Calculations on a Ti_{V} center in VNi2Si3 [No. 115] (substituted fraction x = 1/4) with optB88-vdW yield a DOS within ~0.4 eV of EF of 0.561 states/eV per atom.

Calculations on a slab cut parallel to the (110) plane of CaP3 (thickness ≈ 11 Å, Sb substituted for the outermost P) with DFT (r2SCAN) yield a DOS within ~0.2 eV of EF of 0.463 states/eV per atom.

Calculations on ordered Hf0.5Zr0.25Ti0.25N [No. 156] with DFT-PBEsol yield a DOS within ~0.2 eV of EF of 0.281 states/eV per atom, a shear modulus (VRH average) of 159.8 GPa, a VRH Young's modulus of 401.2 GPa, an elastic constant C11 of 529.6 GPa, an elastic constant C12 of 151.4 GPa and an elastic constant C13 of 130.3 GPa.

Calculations on a (010)-oriented surface of Ca2RhGeSn [No. 12] (6.6-Å-thick slab) with hybrid DFT (HSE06) (remark: doubtful: it includes the strain energy of another functional's geometry) yield a surface formation energy of 1.05 J m-2.

With DFT (r2SCAN), we obtain for a (010)-oriented surface of TiRu3Al2 [No. 65] (6.3-Å-thick slab) a DOS within ~0.2 eV of EF of 0.779 states/eV per atom.

With DFT (LDA), we obtain for a Ga_{V} center in VSnS2Se2 [No. 164] (substituted fraction x = 1/4) a DOS within ~0.4 eV of EF of 0.397 states/eV per atom, a total magnetic moment per cell of 0.000 Bohr magnetons and a maximum local spin moment of 0.000 Bohr magnetons.

Calculations on a (110)-oriented surface of Sr2PdAg [No. 123] (7.9-Å-thick slab) with DFT (r2SCAN) yield a ⟨dNN⟩ of 3.176 angstrom, a film thickness (nucleus to nucleus) of 5.459 angstrom and a shortest nearest-neighbor distance of 3.030 angstrom.

Calculations on SrHfP2 [No. 160] with DFT-PBEsol yield a DOS within ~0.2 eV of EF of 0.190 states/eV per atom, an average electron speed at the Fermi level of 5.213 10⁵ m/s, a shear modulus (VRH average) of 46.19 GPa, a VRH Young's modulus of 116.5 GPa, an elastic constant C11 of 128.6 GPa and an elastic constant C12 of 50.82 GPa.

With DFT (r2SCAN), we obtain for CoCu [No. 156] a DOS within ~0.4 eV of EF of 0.562 states/eV per atom, a spin polarisation near the Fermi level of -51.44 % and a maximum local spin moment of 1.933 Bohr magnetons.

With SG4, we obtain for a (001)-oriented surface of ZrBi [No. 129] (6.3-Å-thick slab) a DOS within ~0.2 eV of EF of 0.743 states/eV per atom.

With DFT (LDA), we obtain for a (010)-oriented surface of La2AlSi [No. 38] (11.2-Å-thick slab) a workfunction of 3.21 eV.

With GW (G₀W₀@r²SCAN), we obtain for a Vac_{O}^× center (site 2 of 3) in V2O5 [No. 43] (supercell of 28 atoms) a theoretical gap between the highest occupied and lowest unoccupied levels of 3.100 eV.

With SCAN+rVV10, we obtain for a Fe_{Ir} center in IrPt2 [No. 164] (substituted fraction x = 1/9) a DOS within ~0.4 eV of EF of 1.206 states/eV per atom, a spin polarisation near the Fermi level of 1.36 %, a total magnetic moment per cell of 4.755 Bohr magnetons and a maximum local spin moment of 3.462 Bohr magnetons.

Calculations on a (010)-oriented surface of Cs2Tl3Cl5 [No. 12] (9.1-Å-thick slab) with DFT (r2SCAN) yield a surface formation energy of 0.13 J m-2.

Calculations on a V_{As}^× center (site 1 of 2) in K2As3 [No. 69] (supercell of 30 atoms) with hybrid DFT (HSE06) (remark: doubtful) yield a theoretical widest gap in the density of states around EF of 0.378 eV.

Calculations on an As_{i}^× center in ordered In0.8Ga0.2As0.6Sb0.4 [No. 8] (30-atom supercell, referenced to the pure elements) with r²SCAN+D3(BJ)-ATM (remark: doubtful: it includes the strain energy of another functional's geometry) yield a defect formation enthalpy ΔHf of 2.57 eV.

With DFT (r2SCAN), we obtain for ThMn12-type Be12Ti an a of 7.336 angstrom and a c lattice constant of 4.139 angstrom. As measured, it has a = 7.35, c = 4.19 Å (powder diffraction).

Calculations on Cl substituting for O (site 2 of 2) in ReO2F3 [P21/c] (1 in 16) with PBEsol0 (remark: doubtful: the result may have an error that comes from the set-up or the analysis) yield a maximum local spin moment of 0.432 Bohr magnetons.

Calculations on ordered Cd0.5Zn0.5Se0.75Te0.25 [No. 6] with hybrid DFT (HSE06) (remark: doubtful: it includes the strain energy of another functional's geometry) yield a formation energy of -0.75 eV per atom.

With r²SCAN+SOC, we obtain for a (101)-oriented surface of AuAg4 [No. 139] (8.5-Å-thick slab) a workfunction of 4.25 eV.

With rMS-RPBEl, we obtain for a V_{In}^× center in MnCo4In [No. 216] (supercell of 24 atoms) a DOS within ~0.4 eV of EF of 0.919 states/eV per atom, a spin polarisation near the Fermi level of -58.83 % and a maximum local spin moment of 3.787 Bohr magnetons.

With rev-vdW-DF2, we obtain for a (110)-oriented surface of Ta4Mo5 [No. 139] (20.3-Å-thick slab) (remark: doubtful: it includes the strain energy of another functional's geometry) a surface formation energy of 2.98 J m-2.

Calculations on a Lu_{Y} center in Y2Pt3AlSi4 [No. 115] (substituted fraction x = 1/8) with DFT (r2SCAN) yield a DOS within ~0.4 eV of EF of 0.253 states/eV per atom.

Calculations on a (110)-oriented surface of Ca2Mg3Y [No. 123] (8.1-Å-thick slab) with HISS (remark: doubtful: it includes the strain energy of another functional's geometry) yield a surface formation energy of 0.74 J m-2.